DFT results

| Formula | Symmetry | Case | Theory | Remark | Result | measured |
|---|---|---|---|---|---|---|
| orthorhombic B | Pnnm, no. 58 | - | r²SCAN | - | volumetric mass density 2.57 g/cm³; energy relative to the most stable decomposition products 29 meV per atom; cohesive energy 6.16 eV/atom | density 2.52 g/cm³ (γ (orthorhombic)); B (phase not stated): cohesive energy 560 kJ/mol, or 5.8 eV per atom (atomisation enthalpy at 298 K) |
| perovskite GdVO3 | - | - | r²SCAN+U | - | shear modulus G 90 GPa; Young modulus 234 GPa | - |
| HfTaC2 | R-3m | (10-14) surface | RPBE | on (10−14), O next to Hf, H to C | RPBE dissociative adsorption energy of H2O (adjacent fragments) -0.62 eV | - |
| rhombohedral La15Cu16InO48 | R3, no. 146 | - | r²SCAN+U | - | cell volume per atom 12 Å³ per atom | - |
| tetragonal AgZn2InTe4 | I-42m, no. 121 | - | G0W0@r²SCAN (with r²SCAN's spin-orbit coupling added) | - | calculated energy difference between the lowest direct and fundamental quasiparticle gaps (G₀W₀ including spin–orbit coupling) 0.00 eV | - |
| monoclinic CaNi3P2 | C2/m, no. 12 | - | r²SCAN | - | compression modulus 140 GPa | - |
| orthorhombic Sr2Si | Pnma | - | r²SCAN | - | cell volume per atom 33 Å³ per atom | volume 33.35 Å³/atom (diffraction) |
| Sr2Pt4Si2As | I-4m2 | interstitial O | r²SCAN | - | relaxation volume of one O interstitial 18.3 Å^3; M_tot(host cell + one O atom) − M_tot(host cell) 0.00 μ_B | - |
| cubic La3Ir3O11(110) surface | Pn-3, no. 201 | - | RPBE | - | oxygen adsorption energy calculated with the RPBE functional 1.07 eV; chlorine adsorption energy calculated with the RPBE functional -1.16 eV; RPBE adsorption energy difference E_ads(O) − E_ads(Cl) 2.24 eV | - |
| Tb4ZnSi3 | Pmm2 | - | r²SCAN | - | enthalpy of formation -0.8 eV/atom | - |
| triclinic La2Si3O9 | P-1, no. 2 | - | DD-r²SCANH with spin-orbit coupling | - | difference between the lowest direct and fundamental band gaps (E_dir − Eg) in DD-r2SCANH 0.00 eV | - |
| Ga2AlAsTe3 | Cm | - | r²SCAN+rVV10 | - | shear modulus G 27 GPa; Young modulus 67 GPa | - |
| monoclinic Cd2NiTeO6 | P2_1/c, no. 14 | - | r²SCAN+U | - | magnetization M 0.0 μ_B/atom | - |
| monoclinic AgGaSeS(11-1) surface | Cc, no. 9 | - | r²SCAN | - | surface formation energy 0.4 J/m^2 | - |
| CaCrO3 | Pnma | - | HSE | - | calculated Eg^dir 2.16 eV | - |
| tetragonal Ba2NpMoO6 | I4/m, no. 87 | - | r²SCAN+U | - | largest site-resolved magnetic moment 1.77 μ_B; magnetization 0.00 T; lowest energy among non-FM spin configurations, referenced to FM -9 meV per magnetic atom | - |